Formula	Symmetry	Case	Theory	Remark	CBM depth below vacuum [eV]	experiment
diantimony tritelluride (Sb2Te3)	No. 166	2D sheet, 3 layers	LDA	-	4.65	-
GeSSe	-	sheet	r2SCAN	doubtful	5.97	-
monoclinic InGaO3	C2/m	(100) surface, 12.7 Å film	PBEsol	-	4.94	-
gallium monophosphide (GaP)	-	(110) face, 15.6 Å film	HSE06@PBE	-	3.91	electron affinity 3.74 eV ((110) face, photoemission ionisation energy less the band gap)
Mg2Si	Fm-3m	(111) surface, 11.0 Å film	RPBE	-	2.64	-
alpha-quartz silicon(IV) oxide	-	(0001) face, 9.1 Å film	WC	-	4.66	SiO2 (amorphous): electron affinity 0.9 eV (298 K)
SiGe	Iba2	(100) surface, 10.2 Å film, hydrogen-capped	rev-vdW-DF2	-	4.17	-
MgZnSe2	No. 156	(11-20) face, 6.1 Å film	PBEsol	-	3.47	-